Calculated properties

trigonal Se (space group #152) by LDA (remark: without LO-TO splitting) → ω_max(Γ) 198 cm⁻¹; vs experiment: Se (trigonal, P3121): highest zone-centre phonon 233 cm⁻¹ (vibrational spectroscopy)
BeCo2O3 (space group Imm2), -1% biaxial strain in the (001) plane by GGA-PBE → distance from oxygen to the furthest atom in its first coordination sphere 1.702 Å, out-of-plane strain ε_⊥ for the (001) orientation 1.376 %
rhombohedral Al2PSb (space group #160), shear strain of +3.6% between the [1-100] and [11-20] directions by r²SCAN → lowest zone-centre optic mode frequency (negative when imaginary) 78.64 cm⁻¹
IrPtNi2Si4 (space group Pm) by GGA-PBEsol → N(E) within ~0.2 eV of E_F 0.279 states/eV per atom
orthorhombic GeSi2O6 (space group #21) by HSEsol → calculated lowest direct bandgap 6.372 eV
rock-salt SrO (space group #225) by GW (G0W0@PBE) → calculated energy gap 4.9 eV; vs experiment: band gap 6.0 eV (NaCl type, approximate)
hexagonal Cr4ZnSiC2 (space group #187) by SevenNet-l3i5 (machine-learned potential) → lowest zone-centre optic mode frequency (negative when imaginary) 58.29 cm⁻¹
tetragonal Co2GaAl (space group #123), (110) biaxial strain, ε = -1% by GGA-PBE → out-of-plane strain ε_⊥ for the (110) orientation 0.669 %
Mo3WS8 (space group Imm2) by PBE+D3(BJ) → unit cell dimension a 3.150 Å, b-axis length 24.16 Å, unit-cell parameter c 5.456 Å, D_calc 5.823 g cm⁻³, average nearest-neighbor distance 2.400 Å, shortest S nearest-neighbour distance 2.399 Å
tetragonal BaPbHf2O6 (space group #123), pressure: 5 GPa by GGA-PBEsol → volume change -2.692 %
tetragonal LiInO2, [001] axis strained uniaxially by +2% by GGA-PBEsol → cell volume per atom 11 Å³/atom
FePt2Au (space group P4/mmm) by MACE-MPA-0 (machine-learned potential) (remark: not the ground state) → C44 79.83 GPa, ν_H 0.346, longitudinal acoustic velocity (polycrystalline average) 4.135 km s⁻¹, S-wave velocity of the polycrystalline material 2.008 km s⁻¹, Debye temperature Θ_D from the average sound velocity 269.6 K
tetragonal Pb2HgCl6 (space group #139) by GGA-PBEsol → hole effective mass (harmonic mean over directions) 0.535 m₀
cubic WS3 (space group #221) by r²SCAN (remark: doubtful: it includes the strain energy of another functional's geometry) → E_f 0.0 eV per atom
R8 Si (space group R-3) by TPSS (remark: doubtful: it includes the strain energy of another functional's geometry) → energy with respect to the hexagonal diamond structure 122.5 meV atom⁻¹
W3Mo5N8 (space group P-6m2), at 8 GPa by r²SCAN → cell volume per atom 10 Å³/atom
cubic Eu3Sb5O12 (space group #217) by GGA-PBEsol → E_f -2.0 eV per atom
tetragonal YCoGa5 (space group #123), (001) biaxial strain, ε = +3% by GGA-PBE → cell volume per atom 18 Å³/atom
rhombohedral SrTi2HfO6 (space group #155) by r²SCAN (remark: doubtful) → cell volume per atom 12 Å³/atom
CuVTeSe (space group Pmm2) by GGA-PBEsol → N(E) within ~0.2 eV of E_F 0.469 states/eV per atom, average Fermi velocity 2.460 10⁵ m/s, DOS spin polarization near E_F 99.96 %, largest atomic spin magnetic moment 1.984 μ_B
SnOS (space group P213), +2% uniaxial strain along [110] by B3LYP → calculated energy gap 1.0 eV
monoclinic Sr2Ga3Al5 (space group #3), pressure: 2 GPa by PBE+D3(BJ) → N(E) within ~0.2 eV of E_F 0.223 states/eV per atom
monoclinic SnCl4 (space group #13) by PBE+D3(BJ) → cell volume per atom 27 Å³/atom
trigonal SnGeSe4 (space group #164) by HSE → calculated lowest direct bandgap 1.038 eV
monoclinic Co2AgAl3 (space group #8), pressure: 1.5 GPa by SevenNet-0 (machine-learned potential) → cell volume per atom 13 Å³/atom
tetragonal Nb2WCN2 (space group #107) by GGA-PBEsol → E_f -0.6 eV per atom
tetragonal Ca2TeSe (space group #123) by GGA-PBEsol → D_calc 4.196 g cm⁻³, average nearest-neighbor distance 2.963 Å, unit cell dimension a 4.320 Å, unit-cell parameter c 24.32 Å
tetragonal CdZnO2 (space group #115), (100) biaxial strain, ε = +1% by PBEsol+SOC → cell volume per atom 14 Å³/atom
rhombohedral In3GaSbP3 (space group #160), under biaxial strain of -1.5% in the (0001) plane, other dimensions fixed by HSE → calculated energy gap 0.9 eV
monoclinic YNbO4 (space group #14) by GGA-PBE (remark: doubtful) → conduction-band effective mass 0.70 m₀
orthorhombic Ta3TiSi8 (space group #21), [010] axis strained uniaxially by +2.4% by GGA-PBEsol → cell volume per atom 14 Å³/atom
trigonal GaAlNAs (space group #156), (0001) biaxial strain, ε = +2% by SevenNet-l3i5 (machine-learned potential) → cell volume per atom 17 Å³/atom